Simulation summary

La3In2Ga in P-3m1, +0.75% uniaxial strain along [11-20] by PET-OMAD-S (machine-learned potential) (remark: doubtful: this method may have relaxed the cell to another structure than the given one) → atomic volume 27.6 Å³ per atom
YSc2InN4 in P4/mmm, No. 123, ε_biax = +2% in the (001) plane by r2SCAN meta-GGA → relative change in the (001) interplanar spacing -1.234 %
Hg3GeO4 in P1, No. 1 by r2SCAN+D3(BJ) (remark: doubtful) → harmonic average of the effective mass of holes over crystal directions 1.127 m₀
Mo4B2SnGe in P-6m2, No. 187 by HSEsol → average DOS within approximately ±0.2 eV of the Fermi level 0.365 states/eV per atom
TaW2Mo2 in I4/mmm, No. 139 by r2SCAN+SOC → average DOS within approximately ±0.2 eV of the Fermi level 0.324 states/eV per atom
YTiB4 in Immm, No. 71 by r2SCAN meta-GGA → crystal density 4.814 g/cm³, average nearest-neighbour interatomic distance 2.055 Å, a-axis lattice constant 3.157 Å, unit-cell edge length b 5.479 Å, cell length c 7.180 Å, mean distance d_avg of the 12 nearest atoms from the Ti site 2.554 Å
Cs2CaI4 in I4/mmm, No. 139 by MS2 (remark: doubtful: it includes the strain energy of another functional's geometry) → formation energy per atom -1.81 eV atom⁻¹
NaScIn2Cl6 in R3, No. 146 by rev-vdW-DF2 (remark: doubtful) → atomic volume 26.7 Å³ per atom
Au2Ag2Al in I4/mmm, No. 139, constrained to the Pd2Ag2Al lattice by DFT (PBEsol) → average DOS within approximately ±0.2 eV of the Fermi level 0.256 states/eV per atom, ħω_p (directional average) 8.136 eV, basal-plane Drude plasma energy ħω_p 8.320 eV, unscreened plasma frequency along c 7.755 eV, direction-averaged resistivity scaling figure of merit (ρ_0λ) 9.464 10⁻¹⁶ Ω m², basal-plane ρλ 8.774 10⁻¹⁶ Ω m²
ZnCd3As4O14 in C2, No. 5 by r2SCAN meta-GGA → atomic volume 13.2 Å³ per atom
CuSnBi in F-43m, No. 216 by optB88-vdW → calculated band gap 0.00 eV
Mg4Bi6O13 in Amm2 by r2SCAN meta-GGA → atomic volume 15.5 Å³ per atom
Hf4Nb4ZnIn in Cmmm, No. 65 by DFT (PBEsol) → longitudinal wave speed c_L in a polycrystal 4.227 km/s, transverse sound velocity v_t of the polycrystalline aggregate 2.093 km/s, Debye temperature (elastic) 261.9 K
TlMgScI2Br4 in C2, No. 5 by HSE06 hybrid DFT → calculated band gap 3.87 eV
BaSiO3 in P2_12_12_1, No. 19 by MACE-MPA-0 (machine-learned potential) → formation energy per atom -3.13 eV atom⁻¹; vs measured: formation enthalpy = -1623 kJ/mol (tabulated standard value)
NaLiZrSe3 in C2/m, No. 12, ε_biax = -1.6% in the (001) plane by DFT (PBEsol) (remark: without LO-TO splitting) → maximum zone-center phonon frequency (no LO-TO splitting) 292 1/cm